## LaIrCoSi2 [I-4m2]
r2SCAN results
a-axis length: 4.036 Å
c lattice constant: 10.39 Å

## UHg2 [P6/mmm]
LDA results
cell volume per atom: 21.2 A^3/atom
experiment: volume 23.00 Å³/atom (diffraction)

## molybdenum borocarbide (Mo2BC) [Cmcm], (001) surface, 9.1-Å-thick slab
PBEsol results
electron work function: 4.50 eV

## Ba4SnF10 [I4/m], (100) surface, 9.6 Å film
SevenNet-l3i5 (machine-learned potential) results
specific surface energy: 0.63 J/m2

## Rh2AgGa2 [P4/mbm], neutral Rh-on-Ag antisite, 30 atoms per supercell, pure elements as reference
HSE06 results
remark: doubtful: it includes the strain energy of another functional's geometry
E_form: 0.09 eV

## Ba2IrPdIn4(010) slab [Amm2], 11.3-Å-thick slab
SCAN+rVV10 results
electron work function: 3.53 eV

## Mg4Al3GaTe4Se6 [Cm]
rev-vdW-DF2 results
average distance from Ga to its 4 nearest neighbors: 2.556 Å
average distance from Al to its 4 nearest neighbors: 2.527 Å

## CsYbI3(001) slab [Pnma], 8.3-Å-thick slab
HSE12 results
remark: 4f levels left out
calculated smallest valence-to-conduction band gap at the same k-point: 5.131 eV

## Pd2CuSn4 [R-3m]
r2SCAN results
cell volume per atom: 20.8 A^3/atom

## HfPtGe [Pnma], neutral Ge self-interstitial, periodic cell with 24 atoms
r2SCAN results
calculated ε(lowest unoccupied) − ε(highest occupied): 0.000 eV

## CrRh7 [Fm-3m]
HSE06 results
density of electronic states g(E) within roughly 0.4 eV on either side of the Fermi level: 0.757 states/eV per atom
spin polarization ratio near the Fermi energy: 11.37 %
max. atomic spin moment ms: 3.365 μB

## Al2CO [I-42d], S substituting for O, 1 in 8
r2SCAN results
ΔE_sub: 4.33 eV

## TaW3Se6Te2 [Pmm2]
r2SCAN+rVV10 results
density of electronic states g(E) within roughly 0.4 eV on either side of the Fermi level: 0.229 states/eV per atom

## LuScMn2Fe2C4 [C2]
r2SCAN results
enthalpy of formation: -0.24 eV atom⁻¹

## LaCuNiGe2 [I-4m2], (100) surface, 8.3 Å film
r2SCAN results
specific surface energy: 1.42 J/m2

## YAuCuIn, (110)-oriented film, about 10 Å thick, with platinum in place of the outermost gold
MGGAC results
remark: doubtful
density of electronic states g(E) within roughly 0.2 eV on either side of the Fermi level: 0.557 states/eV per atom

## Nb2TiC3 [C2/m], neutral Ti-on-Nb antisite (site 2 of 3), periodic cell with 36 atoms
r2SCAN+SOC results
density of electronic states g(E) within roughly 0.4 eV on either side of the Fermi level: 0.321 states/eV per atom

## VMo2NbS8 [Cm], neutral S-on-Mo antisite (site 1 of 2), periodic cell with 24 atoms
rVV10 results
density of electronic states g(E) within roughly 0.4 eV on either side of the Fermi level: 0.495 states/eV per atom

## Ta15W [Pm-3m], V substituting for Ta (site 1 of 4), 1 in 30
r2SCAN results
ΔE_sub: 0.33 eV

## Al6As5Sb [P-4m2], P substituting for As (site 3 of 3), 1 in 20
r2SCAN results
calculated largest energy gap near the Fermi level: 1.405 eV
calculated ε(lowest unoccupied) − ε(highest occupied): 1.405 eV

## LaNi2Zn5, (010)-oriented film, roughly 7 angstroms thick, using the ordered phase's crystallographic axes, outermost zinc atoms replaced by magnesium
PBEsol results
electron work function: 3.23 eV

## RhCoCu2Al6 [P3m1], Ge substituting for Al (next to 6 Al, 1 Co, 1 Cu and 3 Rh), 1 in 18
HSE06 results
ΔE_sub: 0.49 eV

## ScGeNbO6 [P42nm]
PBEsol results
B0: 208 GPa

## ScGaO3 [P63/mmc]
HSE06 results
a-axis length: 3.284 Å
c lattice constant: 11.76 Å
density ρ: 4.920 g/cc
mean nearest-neighbor separation: 1.967 Å
average distance from Sc to its 6 nearest neighbors: 2.137 Å